Within HSE, the (100) face of ZnP₂ in Pna2₁ (9.2 Å film) is found to have an E_vac − E_CBM of 3.28 eV. Pt2Ni4Al5Ga in I4mm (close pair) was studied in HISS (remark: doubtful: it includes the strain energy of another functional's geometry), where its pair interaction energy (negative = attractive) equals 0.203 eV. Within GGA-PBEsol, Zn₃WZr₄ in P4/mmm is found to have a bulk modulus K of 126 GPa. IrN2 in P21/c was studied in HSE, where its calculated minimum direct band gap equals 1.715 eV. Within HSE, the (112̄0) face of NbTaC in P3m1 (4.7 Å film) is found to have a work function φ of 3.44 eV. Within SevenNet-l3i5 (machine-learned potential), a neutral vacant Ir site (Va_Ir) (site 3 of 3) in ordered LaIr₂Sn₁.₅Ge₀.₅ in P4̄m2 (30-atom cell, from the pure elements) is found to have a defect formation enthalpy ΔH_f of 0.34 eV. Within WC, the (112̄0) face of Ga₂Pd₄LaCa in P6̄m2 (10.9 Å film) is found to have a work function φ of 3.32 eV. Within MVS, In₂Zr in I4₁/amd is found to have a density of states N(E) averaged over approximately E_F ± 0.4 eV of 0.356 states/eV per atom. V₃S₄ in P6₃/m was studied in PBEsol+DMFT, where its max. long-lived d moment (PM state) equals 0.392 Bohr magnetons and its maximum short-time (τ = 0) d-shell moment equals 1.867 Bohr magnetons. Mo₃Ta₂ in R3̄m was studied in PET-OMat-S (machine-learned potential) (remark: without LO-TO splitting), where its top zone-centre optical mode equals 237 cm^-1. Within GGA-PBEsol, the (112̄0) face of Li₄NaNBr₂ in R3̄m (7.6 Å film) is found to have an E_vac − E_CBM of 2.24 eV. Within rMS-RPBEl, the (112̄0) face of Hg₃S₂Se in P3m1 (4.2 Å film) (remark: doubtful: it includes the strain energy of another functional's geometry) is found to have a surface energy γ of -0.01 J/m². Within HSE, the (010) face of NbZr₂Hf₂N₅ in Imm2 (9.0 Å film) is found to have a density of states N(E) averaged over approximately E_F ± 0.2 eV of 0.263 states/eV per atom. The (110) face of PbCa in P4/mmm (5.0 Å film) was studied in HSE, where its calculated E_gap equals 0.00 eV. Within r²SCAN, a neutral Si-on-Ge antisite (Si_Ge) (next to 2 Si and 2 Sn) in ordered Sn₀.₁Ge₀.₂Si₀.₇ in Imm2 (50-atom cell) is found to have a mean outward relaxation of the nearest neighbours around the defect of -0.033 Å and a maximum change in position of a host atom of 0.035 Å. VLuO₃ perovskite was studied in HSEsol, where its maximum local spin moment equals 1.623 Bohr magnetons. As measured, it has an ordered moment of 1.2 μB (single crystal, for V, single-crystal neutron diffraction and spherical neutron polarimetry). AlAg₂Y₃ in P3̄m1 was studied in r²SCAN, where its cell length a equals 5.115 Å, its c-axis length equals 6.318 Å, its density equals 5.910 g/cm3, its mean NN distance equals 3.084 Å and its smallest interatomic separation equals 3.046 Å. Li2BrI in I-42d was studied in r²SCAN, where its mean atomic volume equals 28.8 Å³ per atom. TiWO₄ in Pmc2₁ was studied in GGA-PBEsol, where its density of states N(E) averaged over approximately E_F ± 0.4 eV equals 0.455 states/eV per atom. Within N12, Zn substituting for Co in Ir2CoNi in I4/mmm (20% Zn) (remark: doubtful) is found to have a total spin moment m_s of the cell of 0.004 Bohr magnetons. A neutral vacant Ge site (Va_Ge) (next to 3 Ge, 2 Si, 2 Ti and 3 V) in VTi₃Ge₄Si₄ in C2 (36-atom cell, from the pure elements) was studied in r²SCAN, where its defect formation enthalpy ΔH_f equals 1.53 eV. The (110) surface of Pd4AuZn5 in P4/mmm (6.1 Å film) was studied in optB88-vdW (remark: doubtful), where its density of states N(E) averaged over approximately E_F ± 0.2 eV equals 0.301 states/eV per atom. Sn₂SrTe₃ in Pmc2₁ was studied in GGA-PBEsol, where its E_form equals -0.70 eV/atom. Within SevenNet-l3i5 (machine-learned potential), ordered SrMn₂Si₁.₅Ge₀.₅ in Amm2 (remark: doubtful: it relaxed to a cell whose proportions differ from the given one's by over 8%) is found to have a mean atomic volume of 18.2 Å³ per atom.